Computed values

At the DFT (PBEsol) level, CuPt-ordered InAs0.5Sb0.5 ((11-20) biaxial strain, ε = -1.6%) shows a theoretical band gap of 0.00 eV. In experiments on InAs0.5Sb0.5 (alloy, zinc blende, F-43m), the band gap is 0.11 eV (film, 5 K, magneto-infrared transmission).
According to vdW-DF-cx, ordered Sn0.1Si0.4Ge0.5 [Imm2] (strained +1.5% in shear between [001] and [100]) has a theoretical band gap of 0.27 eV.
According to r2SCAN meta-GGA, the yttrium iron boride YFe2B2 [I4/mmm] ((100) biaxial strain, ε = -4.5%) has a theoretical band gap of 0.00 eV.
At the PW91 level, ordered PbTe0.5S0.5 [R-3m] (in the In2TeS lattice) shows a theoretical band gap of 0.00 eV.
At the DFT-LDA level, LaFe2AsN [Cmcm] ((100) biaxial strain, ε = +1%) shows a theoretical band gap of 0.00 eV.
At the r2SCAN meta-GGA level, GeSi7C7Sn [P3m1] (+1% [0001] uniaxial strain) shows a theoretical band gap of 0.00 eV.
At the DFT (PBE) level, chalcopyrite MgSiN2 shows a theoretical band gap of 3.50 eV. When MgSiN2 (wurtzite-type superstructure, orthorhombic, Pna21) is measured, the band gap is 5.6 eV (powder, X-ray absorption and emission spectroscopy).
According to vdW-DF-C09, the Rh-Cu-Al compound RhCuAl4 [Cmmm] (at 15 gigapascals) has a theoretical band gap of 0.00 eV.
According to PBEsol+U, the strontium barium titanium oxide SrBaTi2O6 [P4/mmm] has a theoretical band gap of 2.07 eV. Experimentally, Ba0.5Sr0.5TiO3 (alloy, Pm-3m) has an optical gap of 3.05 eV (film, spin-coated at 5500 rpm on Si, annealed at 850 C, Tauc plot from reflectance).
At the GW (G0W0 from PBE) level, ordered Cs0.5Na0.5Cl [R-3m] ((0001) biaxial strain, ε = +3%) shows a theoretical band gap of 7.09 eV.
At the DFT (PBE) level, zinc-blende BP [F-43m] (+1.5% uniaxial strain along [111]) shows a theoretical band gap of 1.22 eV. Experiment gives unstrained BP (adamantine, F-43m) a band gap of 2.0 eV (300 K).
According to DFT (PBEsol), FeAsCl [Pmn21] (at 7.5 GPa) has a theoretical band gap of 0.41 eV.